gallium(II) sulfide, two-dimensional (2D) nanosheet, lattice parameters set to GaSe values by DFT-PBE -> ionization potential 6.0 eV
Au3Cu3Sn5Bi (P3m1), under biaxial strain of +0.8% in the (0001) plane by DFT-PBEsol -> calculated band-gap energy 0.0 eV
titanium aluminide (Cmmm), lattice parameters set to MoAl values by DFT (r2SCAN) (remark: without LO-TO splitting) -> top zone-centre optical mode 389 cm-1
Cu2O (Pn-3m) by DFT-PBEsol (remark: doubtful) -> compression modulus 130 GPa; vs observed: bulk modulus = 112 GPa (cuprite, simple cubic, quoted earlier experiment)
InAlAsSb (Pmm2), +3.6% uniaxial strain along [001], other dimensions held by DFT-PBEsol -> average nearest-neighbor distance ⟨d_NN⟩ 2.615 Å, minimum first-shell distance around In 2.684 Å, d_max from In to its first coordination shell 2.809 Å
Ba2ZrHfO6 (Fm-3m) by DFT (r2SCAN) -> E_form -3.7 eV/atom
Pt2Ni2GeSi3 (Pm) by DFT-PBEsol -> atomic volume 14 Å³ per atom
Ti3MoCN (Imm2), +3% uniaxial strain parallel to [010] by AM05 -> calculated band-gap energy 0.0 eV
PbSn2SSe2 (P-3m1), under biaxial strain of -3.6% in the (11-20) plane by DFT-PBEsol -> total energy per atom referenced to zero strain 24.84 meV/atom, mean in-plane normal stress in the tension-positive convention -4.381 GPa
Li6NSb (P-6m2) by DFT-PBEsol -> electronic DOS in a window of about ±0.2 eV centered on the Fermi energy 0.035 states/eV per atom
1T-hafnium diselenide, -1.5% biaxial (0001) strain at constant perpendicular cell length by PBE+D3(BJ) (remark: without LO-TO splitting) -> top zone-centre optical mode 226 cm-1
WFe2 (P63/mmc) by DFT-PBEsol (remark: doubtful) -> density 13.90 g cm⁻³, average nearest-neighbor distance ⟨d_NN⟩ 2.417 Å, length of lattice vector a 4.618 Å, cell length c 7.647 Å, average distance from the W site to its 16 nearest neighbors 2.748 Å; vs observed: a = 4.737, c = 7.694 Å (C14)